| Crystal | Symmetry | Case | Method | Remark | Result | lab value |
|---|---|---|---|---|---|---|
| Ag2GeS3 | No. 9 | +3% (001) biaxial strain, out-of-plane dimension fixed | MN15 | - | calculated energy band gap 3.0 eV | unstrained Ag2GeS3 (Cmc21): band gap = 2.04 eV (powder, UV-vis diffuse reflectance) |
| B2 PbS | - | at 6 gigapascals | PBEsol+D3 | - | mean atomic volume 21 Å3/atom | PbS (Fm-3m) at ambient pressure: volume = 25.98 Å³/atom (200 K, diffraction) |
| YGaAl2N4 | C2/m | - | r2SCAN | doubtful | harmonic average of the effective mass of holes over crystal directions 0.484 m₀ | - |
| Pb2NiO3F | P4/nmm | - | r2SCAN | - | mean atomic volume 14 Å3/atom | - |
| AlC2VW2 | No. 194 | - | LAK | doubtful: it includes the strain energy of another functional's geometry | formation energy per atom -0.2 eV/atom | - |
| BaTiSe3 | P3m1 | - | GW (G₀W₀@PBEsol) | - | calculated energy band gap 1.1 eV | BaTiSe3 (P31c): band gap = 0.2 eV (lowest absorption edge in polarised infrared transmission) |
| Sr3In2O6 | I4/mmm | +0.75% biaxial strain in the (001) plane | MACE-MPA-0 (machine-learned potential) | - | strain energy 1.148 meV/atom; half-trace of the in-plane stress tensor (compression negative) 1.482 GPa | - |
| Ba2HfOS3 | No. 71 | - | PBEsol | - | harmonic average of the effective mass of holes over crystal directions 0.597 m₀; VRH shear modulus G 38.27 GPa; Hill Young's modulus E_H 98.46 GPa; ν_VRH 0.286; speed of sound (longitudinal, polycrystalline) 4.723 km s⁻¹ | - |
| Ag3AsO4 | No. 161 | -1% strain applied along the [11-20] axis | HSE06 | - | mean atomic volume 15 Å3/atom | unstrained Ag3AsO4 (P-43n): volume = 14.31 Å³/atom (diffraction) |
| AgSbO2 | R-3m | - | PBEsol | - | formation energy per atom -0.2 eV/atom | - |
| InSbTe2 | No. 12 | at 2 gigapascals | HSE06 | - | calculated energy band gap 0.6 eV | - |
| CoNi2Ru5 | No. 139 | - | PET-OMat-S (machine-learned potential) | - | mean atomic volume 13 Å3/atom | - |